At the DFT (PBEsol) level, CuAu-I ordered GaInAs₂ (remark: without LO-TO splitting) shows a highest zone-center phonon of 237 cm⁻¹.
According to SevenNet-0 (machine-learned potential), ZrHfMn (Imma) (remark: without LO-TO splitting) has a highest zone-center phonon of 231 cm⁻¹.
According to CHGNet 0.3.0 (machine-learned potential), GeSi₃ (#156) ((0001) in-plane biaxial strain of +3%, no out-of-plane cell relaxation) (remark: without LO-TO splitting) has a highest zone-center phonon of 333 cm⁻¹. As measured, Si0.75Ge0.25 (diamond-type random alloy, Fd-3m) has a highest zone-centre phonon of 502 cm⁻¹ (film, 300 K, Raman scattering).
At the MACE-MPA-0 (machine-learned potential) level, lithium iron(III) oxide (#160) (remark: not the ground state; without LO-TO splitting) shows a highest zone-center phonon of 512 cm⁻¹.
At the DFT (PBEsol) level, zinc-blende SiGe (remark: without LO-TO splitting) shows a highest zone-center phonon of 410 cm⁻¹. In experiments on Si0.5Ge0.5 (diamond-type random alloy, Fd-3m), the highest zone-centre phonon is 490 cm⁻¹ (film, 300 K, Raman scattering).
At the MACE-MPA-0 (machine-learned potential) level, Ti4In2CO (P-3m1) (remark: without LO-TO splitting) shows a highest zone-center phonon of 520 cm⁻¹.
According to PET-OMAD-S (machine-learned potential), InGaB2N4 (P3m1) (remark: without LO-TO splitting) has a highest zone-center phonon of 1229 cm⁻¹.
At the MACE-MPA-0 (machine-learned potential) level, GeBi2S2Te2 (Cm) (remark: without LO-TO splitting) shows a highest zone-center phonon of 267 cm⁻¹.
At the DFT (PBE) level, B1 yttrium bismuthide (remark: without LO-TO splitting) shows a highest zone-center phonon of 138 cm⁻¹.
At the EAM (force field) level, Cu₃Co₇ (#156) (remark: without LO-TO splitting) shows a highest zone-center phonon of 310 cm⁻¹.
According to Stillinger-Weber (force field), a two-dimensional crystal of molybdenum ditelluride (strained -0.5% along both in-plane axes) (remark: without LO-TO splitting) has a highest zone-center phonon of 331 cm⁻¹.
At the PBE+D3(BJ) level, MoTaS₄ (#187) (remark: without LO-TO splitting) shows a highest zone-center phonon of 448 cm⁻¹.
According to DFT (PBE), rock-salt rubidium iodide (#225) (remark: without LO-TO splitting) has a highest zone-center phonon of 65 cm⁻¹. Measurements on RbI (Fm-3m) find a highest zone-centre phonon of 76 cm⁻¹ (film, far-infrared transmission).
At the PET-OMat-S (machine-learned potential) level, PbSnGe₂ (#160) (remark: without LO-TO splitting) shows a highest zone-center phonon of 205 cm⁻¹.
At the rVV10 level, tungsten disulfide (#194) (in the WSe₂ lattice) (remark: without LO-TO splitting) shows a highest zone-center phonon of 389 cm⁻¹. In the lab, WS2 (P63/mmc) shows a highest zone-centre phonon of 438 cm⁻¹ (at 300 K, by infrared reflectance, on a pressed pellet).
At the DFT (r2SCAN) level, TlScSe₂ (#166) (uniaxial strain ε = -3.6% along [0001]) (remark: without LO-TO splitting) shows a highest zone-center phonon of 262 cm⁻¹.